First-principles data

tetragonal TlS [I4/mcm, No. 140]
functional: BLYP
calculated smallest direct gap: 1.065 eV
experiment: TlS (TlS II, α-NaFeO2 type, R-3m): optical gap 1.0 eV (298 K, metastable high-pressure phase, measured at ambient pressure; approximate, ±0.1 eV, optical absorption)

(11-20) rhombohedral Na5HCl4 surface [R-3m, No. 166], 3.9 Å film
functional: hybrid DFT (HSE06)
calculated smallest direct gap: 4.332 eV

monoclinic AuNbS3 [P21/m, No. 11]
functional: r2SCAN+rVV10
calculated smallest direct gap: 0.357 eV

(010) monoclinic MgBe2Se3 surface [Cc, No. 9], 5.8 Å film
functional: HSEsol
calculated smallest direct gap: 3.361 eV

rhombohedral SnHgSe2 [R3m, No. 160]
functional: HSE06@PBE
calculated smallest direct gap: 0.646 eV

monoclinic ordered Hf0.75Zr0.25S0.5Se1.5 [Pm, No. 6], free-standing 2D crystal, 2 layers
functional: HISS
calculated smallest direct gap: 1.635 eV
hole mass (harmonic mean over directions): 0.213 m_e

(100) orthorhombic ScNbPt2Sn2 surface [Pmn21, No. 31], 8.8 Å film
functional: DFT (r2SCAN)
remark: doubtful: the gap is so narrow that the bands may be crossed or inverted
calculated smallest direct gap: 0.139 eV

(11-20) rhombohedral SnZrBr6 surface [R-3, No. 148], 6.8 Å film
functional: DFT (r2SCAN)
calculated smallest direct gap: 2.940 eV

monoclinic ZnMoO4
functional: HSEsol
calculated smallest direct gap: 3.712 eV
experiment: optical gap 3.17 eV (at an unstated temperature, by optical absorption, on a powder of microcrystals)

(010) orthorhombic Sr2ZrO4 surface [Pbam, No. 55], 10.2 Å film
functional: hybrid DFT (HSE06)
calculated smallest direct gap: 4.238 eV

monoclinic PbGeI4 [C2/m, No. 12], free-standing 2D crystal, 4 layers
functional: DFT (LDA)
calculated smallest direct gap: 2.033 eV

(100) tetragonal Na2LiPSe4 surface [I-4, No. 82], 3.6 Å film
functional: DFT-PBEsol
calculated smallest direct gap: 2.139 eV

orthorhombic Cs2SnBrI3 [Immm, No. 71]
functional: DFT-PBEsol
calculated smallest direct gap: 0.848 eV

(100) tetragonal Na3GaI4 surface [I4/mmm, No. 139], 6.4 Å film
functional: hybrid DFT (HSE06)
calculated smallest direct gap: 3.546 eV

rhombohedral ordered Cd0.8Zn0.2O [R3m, No. 160]
functional: hybrid DFT (HSE06)
calculated smallest direct gap: 1.073 eV
hole mass (harmonic mean over directions): 0.549 m_e
experiment: Cd0.8Zn0.2O (alloy, Fm-3m): optical gap 2.52 eV (film, Optical gap)

fergusonite LuNbO4 [C2/c], (010) surface, 16.2 Å film
functional: HISS+SOC
calculated smallest direct gap: 5.783 eV

monoclinic TeAsI [P21/m, No. 11], free-standing 2D crystal, 2 layers
functional: HISS+SOC
calculated smallest direct gap: 1.517 eV

trigonal ordered In0.75Al0.25Sb [P3m1, No. 156]
functional: hybrid DFT (HSE06)
calculated smallest direct gap: 0.670 eV

orthorhombic Rb2NiSb2 [Cmcm, No. 63]
functional: hybrid DFT (HSE06)
calculated smallest direct gap: 1.445 eV

(100) orthorhombic BaCu2HfSe4 surface [I222, No. 23], 12.6 Å film
functional: DFT-PBEsol
calculated smallest direct gap: 1.065 eV

(11-20) rhombohedral ordered MgSe0.5Te0.5 surface [R-3m, No. 166], 8.0 Å film
functional: HISS
calculated smallest direct gap: 2.272 eV

(11-20) trigonal Sr2CN2F2 surface [P-3m1, No. 164], 4.0 Å film
functional: HISS
calculated smallest direct gap: 4.567 eV

(001) tetragonal K2UO4 surface [I4/mmm, No. 139], 13.2 Å film
functional: HSEsol
calculated smallest direct gap: 4.151 eV

rhombohedral YLuO3 [R3c, No. 161]
functional: hybrid DFT (HSE06)
calculated smallest direct gap: 6.058 eV